Computed values

When Al₂AsSb (R3m) is calculated with LAK, the volume is 27.1 Å³ per atom.
We ran PET-MAD-S 1.6 (machine-learned potential) on NaInS₂ (P3m1) and found that its volume is 23.2 Å³ per atom. As measured, NaInS2 (R-3m) has a volume of 20.76 Å³/atom (diffraction).
When dhcp palladium (+0.8% uniaxial strain along [11-20]) is calculated with HSE12s, the density of states within about 0.2 eV of the Fermi level is 1.094 states/eV per atom, the mean Fermi velocity is 4.132 10⁵ m/s, the energy relative to the unstrained cell is -16.71 meV/atom and the uniaxial stress, positive in tension is -4.867 GPa.
We ran PET-MAD-S 1.6+D3(BJ) (machine-learned potential) on AuAlTe₂ (I4̄2d) and found that its volume is 29.5 Å³ per atom.